* PdCu5Ga2 in Pbam: r2SCAN meta-GGA volume 13 Å³ per atom
* Ni in Fm-3m, (111) surface, no spin: r2SCAN+rVV10 surface energy σ 2.6 J m⁻²; vs measured: Ni (Fm-3m): mean surface energy 2.28 J/m²
* Li2Co3NbO8 in P63mc: HSE06 hybrid DFT calculated direct gap Eg^dir 3.52 eV
* Mo6Ni7 in R-3m: r2SCAN meta-GGA G-modulus 110 GPa, Young's modulus E 288 GPa
* Ba6Mg11F34 in P-1: r2SCAN meta-GGA formation enthalpy -4.0 eV/atom
* AgCd2GaTe4 in I-42m: r2SCAN+rVV10 formation enthalpy -0.4 eV/atom
* (211) Fe13Ge3 surface in Pm-3m: r2SCAN meta-GGA surface energy σ 2.1 J m⁻²
* W2P3 in C2/m: r2SCAN meta-GGA G-modulus 107 GPa, Young's modulus E 259 GPa
* molybdic anhydride-II: r2SCAN+rVV10 bulk modulus B0 61 GPa
* Ca6Tl5 in Immm: r2SCAN+rVV10 (remark: the magnetic order is undecided) magnetic moment 0.1 μ_B/atom
* YScN2 in R-3m, point defect Ti_Sc: a hydrogen-like model (on r2SCAN's band mass) (remark: a hydrogen-like estimate) donor level below the CBM (HSE06) 0.00 eV, ionisation energy of the defect's deepest level with respect to the nearer band edge (HSE06) 0.00 eV
* Ca2Mg(PO4)2 in P21/c: r2SCAN meta-GGA G-modulus 43 GPa, Young's modulus E 108 GPa
* ε-Hf3N2: r2SCAN meta-GGA volume 14 Å³ per atom
* ZrBeB in P-6m2: r2SCAN meta-GGA magnetic moment 0.0 μ_B/atom
* pyrochlore Nd2Pt2O7: r2SCAN+rVV10 density ρ 9.34 g/cc, E_hull (compound itself excluded from the hull) -80 meV per atom
* Tm2GaTe in Cmcm: r2SCAN meta-GGA formation enthalpy -1.1 eV/atom
* SrCaYRuO6 in Pc: r2SCAN meta-GGA volume 13 Å³ per atom
* Fe3Zn5 in Cmmm: r2SCAN meta-GGA elongation of the Wulff shape 1.037, particle flatness (Wulff model) 1, percentage area of the main crystallographic form in the equilibrium habit 54 %, area-weighted mean surface energy from the Wulff construction 1.57 J m⁻², 5 nm particle formation energy 0.151 eV/atom, Wulff shape sphericity Ψ 0.94
* Pb2O(SO4) in C2/m: r2SCAN meta-GGA volume 16 Å³ per atom; vs measured: volume 15.61 Å³/atom (diffraction)
* Mg4ZrTi5O16 in P1: r2SCAN meta-GGA density ρ 3.88 g/cc, E_hull (compound itself excluded from the hull) 79 meV per atom, cohesive energy (E_coh) 6.36 eV/atom
* K2Zn3S4 in Ibam: r2SCAN+rVV10 formation enthalpy -1.1 eV/atom
* cadmium diarsenide in I4122: r2SCAN meta-GGA density ρ 5.71 g/cc, E_hull (compound itself excluded from the hull) -31 meV per atom, cohesive energy (E_coh) 2.42 eV/atom; vs measured: density 5.88 g/cm³ (tetragonal)
* CuCdAlTe3 in Cm: HSE06 hybrid DFT calculated direct gap Eg^dir 1.47 eV, calculated energy gap including spin-orbit interaction 1.31 eV
* (10-10) Dy2Mn12P7 surface in P-6: RPBE RPBE adsorption energy of H -0.96 eV
* TiW2O8 in P-3m1: r2SCAN+rVV10 (remark: without LO-TO splitting) ω_max(Γ) 1064 cm-1
* Mg2TiRh3 in Cmmm: r2SCAN meta-GGA magnetic moment 0.0 μ_B/atom
* zinc-blende InAs in F-43m, interstitial F: a hydrogen-like model (on r2SCAN+rVV10's band mass) (remark: a hydrogen-like estimate) acceptor ionisation energy (EA − EV) 0.02 eV, ionisation energy of the defect's deepest level with respect to the closer band edge 0.02 eV
* GeAs4Se7 in P-3m1, point defect Ti_Ge: the study of a defect (r2SCAN+rVV10, against HSE06's band edges) ΔHf of the defect at EF = E_VBM + Eg/2 in its most favorable growth limit 0.12 eV
* (213) SrCu9Si4 surface in I4/mcm: r2SCAN meta-GGA surface energy σ 1.5 J m⁻²
* CaCu5-type ThNi5: r2SCAN meta-GGA volume 14 Å³ per atom; vs measured: volume 14.02 Å³/atom (diffraction)
* ordered Ba0.4375Sr0.5Ca0.0625O in R-3m: r2SCAN0 calculated energy gap 4.9 eV
* (31-1) Sc2Ta2C3 surface in C2/m, sites: 1: RPA, on RPBE's structures RPA adsorption energy of H -0.89 eV, RPA adsorption energy of N -2.92 eV, E_ads(H) − E_ads(N) (RPA) 2.03 eV